First-principles data

We ran DFT-r2SCAN on tetragonal Nb4Ir5Zn (P4/mmm) and found that its cell volume per atom is 15.4 Å³ per atom.
When monoclinic Ag4ZnF7 (C2/m) is calculated with DFT-r2SCAN, the cell volume per atom is 13.3 Å³ per atom.
We ran r2SCAN+U on monoclinic Cu3Zn3(AsO4)4 (P21/c) and found that its cell volume per atom is 12.0 Å³ per atom.
We ran DFT-r2SCAN on K3NpF6 (P21/c) and found that its cell volume per atom is 19.6 Å³ per atom.
When tetragonal Mg6ZnIn (P4/mmm) is calculated with DFT-r2SCAN, the cell volume per atom is 21.0 Å³ per atom.
When Ni2ZnAl (P4/mmm) is calculated with DFT-r2SCAN, the cell volume per atom is 11.7 Å³ per atom.
When tetragonal gadolinium orthovanadate (P4/nbm) is calculated with DFT-r2SCAN, the cell volume per atom is 12.1 Å³ per atom. Measurements on GdVO4 (I41/amd) find a volume of 13.63 Å³/atom (diffraction).
When AcHg2F8 (I422) is calculated with DFT-r2SCAN, the cell volume per atom is 17.4 Å³ per atom.
When LiHfNiAl (F-43m) is calculated with DFT-r2SCAN, the cell volume per atom is 14.1 Å³ per atom.
We ran r2SCAN+U on trigonal MnGeTeO6 (P312) and found that its cell volume per atom is 11.3 Å³ per atom.
We ran DFT-r2SCAN on monoclinic Mg2Pd2Au (C2/m) and found that its cell volume per atom is 16.2 Å³ per atom.
When orthorhombic YRhAl (Pnma) is calculated with DFT-r2SCAN, the cell volume per atom is 19.1 Å³ per atom.
When CoRhPt2 (P4/mmm) is calculated with DFT-r2SCAN, the cell volume per atom is 14.0 Å³ per atom.
We ran DFT-r2SCAN on cubic Ba3SrNi (Pm-3m) and found that its cell volume per atom is 49.9 Å³ per atom.
We ran DFT-r2SCAN on orthorhombic silicon nitride imide (Cmc21) and found that its cell volume per atom is 10.0 Å³ per atom.
We ran r2SCAN+rVV10 on trigonal BiPd2Te3 (P-3m1) and found that its cell volume per atom is 25.1 Å³ per atom.